CdZnHg₂Se₃Te in Cm | PET-OMAD-S (machine-learned potential) | cell volume per atom 28.3 Å³/atom
Au₂CdSnS₃Se in Cm | vdW-DF3-opt1 | cell volume per atom 24.1 Å³/atom
Ag₂VPO₆ in C2/m, -1% biaxial strain in the (010) plane | r²SCAN | cell volume per atom 12.0 Å³/atom [lab value: unstrained Ag2VPO6 (C2/m): volume 12.33 Å³/atom (diffraction)]
SnSi3 in Pmn21 | GFN1-xTB (tight binding) | cell volume per atom 24.2 Å³/atom
AgCdI3 in C2/m | HSE06+D3(BJ) | cell volume per atom 33.2 Å³/atom
TiTa₂CN₂ in P3̄m1 | OFR2 | cell volume per atom 10.4 Å³/atom
Bi2TlO4F in C2/m | BEEF-vdW | cell volume per atom 15.5 Å³/atom
HgSnS₂ in P4/mmm | r2SCAN+rVV10 | cell volume per atom 22.1 Å³/atom